Computed values

| crystal | symmetry | system | observed | functional | average volume per atom [Å^3/atom] |
|---|---|---|---|---|---|
| PtSeTe | P3m1 | at 2 GPa | - | rVV10 | 23.3 |
| AlCuO₆Ti₂ | #146 | -1.5% isotropic strain within the (0001) plane | - | rigid-ion Morse (force field) | 9.3 |
| ordered Ta₀.₅Nb₀.₅P | #7 | -1% isotropic strain within the (001) plane | - | GGA-PBEsol | 15.3 |
| B1 indium nitride | - | -0.75% isotropic strain within the (001) plane | unstrained InN (P63mc): volume 15.39 Å³/atom (diffraction) | RPBE | 13.1 |
| C₄HfMoTi₂ | #12 | -1.2% [010] uniaxial strain | - | DFT-LDA | 10.3 |
| Ta₂O₅ (tantalum pentoxide) | #65 | - | Ta2O5 (Pmmm): volume 12.73 Å³/atom (diffraction) | PET-OMAD-S (machine-learned potential) | 13.8 |
| delafossite copper indium oxide | - | - | volume 13.60 Å³/atom (diffraction) | GGA-PBEsol | 13.6 |
| SeTe | #123 | -0.75% [110] uniaxial strain | - | LAK | 28.6 |
| BiLiO₆SnTi | #146 | +0.75% [112̄0] uniaxial strain | - | PET-OMat-S (machine-learned potential) | 12.4 |
| BaSi₂ (barium disilicide) | #191 | - | volume 26.87 Å³/atom (diffraction) | PET-OMat-S (machine-learned potential) | 25.4 |
| AlCo₂CuO₄ | #12 | -2% isotropic strain within the (001) plane | - | GGA-PBE | 10.1 |
| Ir₂Sr | #227 | -1% isotropic strain within the (001) plane | - | MACE-MPA-0 (machine-learned potential) | 19.2 |
| Hg₂S₃SeZn₂ | #25 | -0.8% [100] uniaxial strain | - | SevenNet-l3i5+D3(BJ) (machine-learned potential) | 23.2 |
| AgAuPt₂ | #10 | - | - | GGA-PBEsol | 15.7 |
| CuGeMg₂O₄ | #8 | - | - | DFT-LDA | 10.0 |
| Hf₂N₂O | #9 | - | - | GGA-PBEsol | 12.3 |
| AlAs₃In₂ | #156 | - | - | GGA-PBEsol | 26.4 |
| As₂Ge₂Te₅ | #164 | -0.8% isotropic strain within the (0001) plane | - | DFT-LDA | 25.5 |
| CdHgSTe | #25 | - | - | GGA-PBE | 31.3 |
| bcc sodium | - | - | volume 37.98 Å³/atom (78 K, diffraction) | PBE+D3(BJ) | 34.8 |
| vanadium dioxide(B) | - | -3% [100] uniaxial strain | unstrained VO2 (C2/m): volume 11.42 Å³/atom (diffraction) | GGA-PBEsol | 11.0 |
| Bi₄Ca₂HfMn | #115 | - | - | GGA-PBEsol | 26.9 |
| RhPt | R-3m | - | - | GGA-PBEsol | 14.3 |
| Cr₂I₂OS | #25 | pressure: 3 GPa | - | rev-vdW-DF2 | 21.2 |